Compound	Space group	Case	Theory	Result	experiment
ordered Ga0.5Al0.5Sb	P3m1	-	PBE	cell length a 4.389 angstrom; cell parameter along the c axis 7.222 angstrom; theoretical density 4.690 g/cc; avg. NN distance rNN 2.691 angstrom; shortest center-to-vertex distance in the Ga coordination polyhedron 2.692 angstrom; longest Ga bond length in the first coordination shell 2.700 angstrom	-
Hg1 Pb1 Te2	P3m1	-	r2SCAN	cell length a 4.624 angstrom; cell parameter along the c axis 8.908 angstrom; theoretical density 6.675 g/cc; avg. NN distance rNN 2.919 angstrom	-
Si4 Ti1 V1	P21/m	-	r2SCAN	cell length a 6.810 angstrom; unit-cell edge length b 3.550 angstrom; cell parameter along the c axis 6.931 angstrom; theoretical density 4.327 g/cc; avg. NN distance rNN 2.466 angstrom; lattice parameter β (conventional cell) 104.7 °	-
orthorhombic LaScO3	Pnma	ε_biax = -2% in the (001) plane	PBEsol	cell length a 5.658 angstrom; unit-cell edge length b 7.886 angstrom; cell parameter along the c axis 5.737 angstrom; theoretical density 6.017 g/cc; avg. NN distance rNN 2.132 angstrom; shortest center-to-vertex distance in the Sc coordination polyhedron 2.066 angstrom	LaScO3 (Pnma): a = 5.794, b = 8.095, c = 5.678 Å (295 K, on the paper's own axes); unstrained LaScO3 (perovskite, Pnma): density 5.786 g/cm³ (from unit-cell volume)
γ-CuBr	F-43m	-	PBE	cell length a 5.745 angstrom; theoretical density 5.024 g/cc; avg. NN distance rNN 2.488 angstrom	a = 5.69 Å (γ, cubic), density 5.17 g/cm³ (zincblende)
CdZn5Sb4	P-42m	-	PBEsol	cell length a 6.450 angstrom; cell parameter along the c axis 6.084 angstrom; theoretical density 6.077 g/cc; avg. NN distance rNN 2.706 angstrom	-
fcc Au	-	-	PBEsol	cell length a 4.081 angstrom; theoretical density 19.25 g/cc; avg. NN distance rNN 2.886 angstrom	a = 4.07 Å (cubic), density 19.3 g/cm³ (fc cubic, 293 K)
N1 W2	P-31m	ε_biax = +1% in the (0001) plane	PBE	cell length a 5.233 angstrom; cell parameter along the c axis 4.768 angstrom; theoretical density 16.82 g/cc; avg. NN distance rNN 2.087 angstrom; shortest center-to-vertex distance in the W coordination polyhedron 2.074 angstrom; longest W bond length in the first coordination shell 2.132 angstrom	unstrained N1 W2 (cubic, Fm-3m): density 17.8 g/cm³ (298 K)
RhCuAl4	P4/mmm	at 9 GPa	PBEsol	cell length a 4.119 angstrom; cell parameter along the c axis 5.390 angstrom; theoretical density 4.983 g/cc; avg. NN distance rNN 2.458 angstrom; shortest center-to-vertex distance in the Al coordination polyhedron 2.456 angstrom; longest Al bond length in the first coordination shell 2.912 angstrom	-
Fe2 Si3 Zr3	Cmcm	-	PBE	cell length a 3.852 angstrom; unit-cell edge length b 10.06 angstrom; cell parameter along the c axis 12.98 angstrom	-
fergusonite YNbO4	C2/c	-	PBEsol	cell length a 6.996 angstrom; unit-cell edge length b 10.91 angstrom; cell parameter along the c axis 5.057 angstrom; theoretical density 5.630 g/cc; avg. NN distance rNN 1.952 angstrom; lattice parameter β (conventional cell) 131.3 °	a = 7.645, b = 10.999, c = 5.317 Å (structure refinement by Weitzel & Schröcke, on the paper's own axes), density 5.57 g/cm³ (β-fergusonite, calculated from cell)
O7 P2 V1	P21	ε_biax = +1.2% in the (100) plane	PBE	cell length a 4.826 angstrom; unit-cell edge length b 8.208 angstrom; cell parameter along the c axis 6.967 angstrom; theoretical density 2.796 g/cc; avg. NN distance rNN 1.576 angstrom; shortest center-to-vertex distance in the P coordination polyhedron 1.520 angstrom	O7 P2 V1 (P21): a = 4.772, b = 7.871, c = 6.862 Å (powder, diffraction, on the paper's own axes)
Al6 Cu2 Ru1	I4/mmm	at p = 1.5 GPa	r2SCAN	cell length a 4.045 angstrom; cell parameter along the c axis 17.50 angstrom; theoretical density 4.524 g/cc; avg. NN distance rNN 2.482 angstrom; shortest center-to-vertex distance in the Al coordination polyhedron 2.462 angstrom; longest Al bond length in the first coordination shell 2.520 angstrom	-
Al1 Bi1 Pd6	P4/mmm	under uniaxial strain of -1% in the [001] direction	PBEsol	cell length a 3.982 angstrom; cell parameter along the c axis 7.807 angstrom; theoretical density 11.73 g/cc; avg. NN distance rNN 2.728 angstrom; shortest center-to-vertex distance in the Bi coordination polyhedron 2.816 angstrom; longest Bi bond length in the first coordination shell 2.879 angstrom	-
C3 Ge1 Mo3 Sn1	P3m1	at p = 10 GPa	PBE	cell length a 3.432 angstrom; cell parameter along the c axis 11.52 angstrom; theoretical density 7.281 g/cc; avg. NN distance rNN 2.068 angstrom; shortest center-to-vertex distance in the C coordination polyhedron 1.949 angstrom; longest C bond length in the first coordination shell 2.204 angstrom	-
Ti4PtNi3Si4	Pm	-2.4% biaxial strain in the (001) plane	r2SCAN	cell length a 6.041 angstrom; unit-cell edge length b 3.588 angstrom; cell parameter along the c axis 7.198 angstrom; theoretical density 7.185 g/cc; avg. NN distance rNN 2.381 angstrom; shortest center-to-vertex distance in the Si coordination polyhedron 2.247 angstrom	-
Bi1 Ga3 Ge1 Te7	P3m1	-	r²SCAN+rVV10	cell length a 4.100 angstrom; cell parameter along the c axis 23.62 angstrom; theoretical density 6.683 g/cc; avg. NN distance rNN 2.839 angstrom; shortest center-to-vertex distance in the Ga coordination polyhedron 2.717 angstrom; longest Ga bond length in the first coordination shell 3.058 angstrom	-
ordered Mg0.2Cd0.8Se0.4Te0.6	I-4m2	under uniaxial strain of +0.75% in the [110] direction	PBEsol	cell length a 4.497 angstrom; cell parameter along the c axis 30.92 angstrom; theoretical density 5.391 g/cc; avg. NN distance rNN 2.711 angstrom; shortest center-to-vertex distance in the Mg coordination polyhedron 2.595 angstrom; longest Mg bond length in the first coordination shell 2.595 angstrom	-
Ba2 Cu1 Hg1 O4	P4/mmm	-	PBEsol	cell length a 3.863 angstrom; cell parameter along the c axis 9.580 angstrom; theoretical density 7.001 g/cc; avg. NN distance rNN 2.140 angstrom; shortest center-to-vertex distance in the Ba coordination polyhedron 2.702 angstrom; longest Ba bond length in the first coordination shell 2.885 angstrom	a = 3.88, c = 9.51 Å (Hg-1201, 6.3% of HgO-layer oxygen sites occupied)
Mo3 S8 Zr1	Pmm2	ε_biax = +2.4% in the (010) plane	PBE+D3(BJ)	cell length a 3.305 angstrom; unit-cell edge length b 11.85 angstrom; cell parameter along the c axis 5.769 angstrom; theoretical density 4.673 g/cc; avg. NN distance rNN 2.439 angstrom; shortest center-to-vertex distance in the Zr coordination polyhedron 2.508 angstrom	-
Cd24 Dy1 Eu4	I-43m	-	PBE+U	cell length a 11.33 angstrom	-
Hf3 S2 Se8 Ta2	Cm	ε_biax = +2% in the (010) plane	PBE+D3(BJ)	cell length a 22.49 angstrom; unit-cell edge length b 3.551 angstrom; cell parameter along the c axis 8.893 angstrom; theoretical density 7.633 g/cc; avg. NN distance rNN 2.586 angstrom; shortest center-to-vertex distance in the Hf coordination polyhedron 2.516 angstrom	-
Co1 Fe3 Ni8	Pmmm	ε_biax = -1.5% in the (100) plane	PBEsol	cell length a 3.531 angstrom; unit-cell edge length b 3.460 angstrom; cell parameter along the c axis 10.24 angstrom; theoretical density 9.234 g/cc; avg. NN distance rNN 2.426 angstrom; shortest center-to-vertex distance in the Fe coordination polyhedron 2.416 angstrom	-
K1 La1 O6 Ti2	P4/mmm	ε_biax = -2% in the (001) plane	LDA	cell length a 3.842 angstrom; cell parameter along the c axis 7.592 angstrom; theoretical density 5.481 g/cc; avg. NN distance rNN 2.048 angstrom; shortest center-to-vertex distance in the La coordination polyhedron 2.592 angstrom; longest La bond length in the first coordination shell 2.768 angstrom	-
Bi1 Pb1	P4/mmm	-	PBE	cell length a 3.533 angstrom; cell parameter along the c axis 5.172 angstrom; theoretical density 10.70 g/cc; avg. NN distance rNN 3.533 angstrom; shortest distance between lead and a neighbouring atom 3.533 angstrom	-
AlB2N3	P3m1	at 4 GPa	rev-vdW-DF2	cell length a 2.634 angstrom; cell parameter along the c axis 15.81 angstrom; theoretical density 3.168 g/cc; avg. NN distance rNN 1.615 angstrom; shortest center-to-vertex distance in the N coordination polyhedron 1.521 angstrom; longest N bond length in the first coordination shell 1.854 angstrom	-
Ni3Al2	P4/mmm	+2.25% biaxial strain in the (001) plane	PBEsol	cell length a 2.943 angstrom; cell parameter along the c axis 13.45 angstrom; theoretical density 6.559 g/cc; avg. NN distance rNN 2.464 angstrom; shortest center-to-vertex distance in the Al coordination polyhedron 2.440 angstrom; longest Al bond length in the first coordination shell 2.943 angstrom	-
WMoO6	Pmma	Pmma order with 67% unlike pairs	PBEsol	cell length a 7.496 angstrom; unit-cell edge length b 3.768 angstrom; cell parameter along the c axis 7.897 angstrom; theoretical density 5.595 g/cc; avg. NN distance rNN 1.819 angstrom	-
InGaN2	P-4m2	+3% uniaxial strain along [110]	PBEsol	cell length a 3.372 angstrom; cell parameter along the c axis 4.736 angstrom; theoretical density 6.562 g/cc; avg. NN distance rNN 2.022 angstrom; shortest center-to-vertex distance in the N coordination polyhedron 1.981 angstrom; longest N bond length in the first coordination shell 2.146 angstrom	-
HfZrO4	Pmmn	-	LDA	cell length a 3.545 angstrom; unit-cell edge length b 3.545 angstrom; cell parameter along the c axis 10.19 angstrom; theoretical density 8.656 g/cc; avg. NN distance rNN 2.063 angstrom	-
MnSO4	Cmcm	+1.6% uniaxial strain along [010]	PBE	cell length a 5.305 angstrom; unit-cell edge length b 8.308 angstrom; cell parameter along the c axis 6.897 angstrom; theoretical density 3.299 g/cc; avg. NN distance rNN 1.592 angstrom; shortest center-to-vertex distance in the S coordination polyhedron 1.473 angstrom	MnSO4 (Cmcm): a = 5.267, b = 8.046, c = 6.848 Å (diffraction, on the paper's own axes); unstrained MnSO4 (α, Cmcm): density 3.46 g/cm³ (X-ray density, from lattice constants)
B2 N1 P1	R3m	ε_biax = -0.75% in the (0001) plane	PBE	cell length a 2.892 angstrom; cell parameter along the c axis 14.49 angstrom; theoretical density 3.159 g/cc; avg. NN distance rNN 1.689 angstrom; shortest center-to-vertex distance in the P coordination polyhedron 1.846 angstrom; longest P bond length in the first coordination shell 1.967 angstrom	-